Simulation summary

HSE06 hybrid DFT gives ordered K₂Sn₁.₅Ge₀.₅O₃ (R3, No. 146) a calculated direct band gap of 1.62 eV and a bandgap calculated with spin–orbit coupling (SOC) of 1.60 eV. a search for surface states (r²SCAN) gives Si₂N₂Te (Cmc2₁, No. 36) a calculated surface Eg with a semi-local functional of 1.32 eV. DFT (PBEsol) predicts that a BiPd₂RhTe₂(010) slab (Pnma, No. 62) has an electron work function of 4.5 eV. DFT (PBEsol) predicts that LaCoGe (P4/nmm) has a mean atomic volume of 20 Å3/atom. Experimentally, it has a volume of 20.60 Å³/atom (diffraction).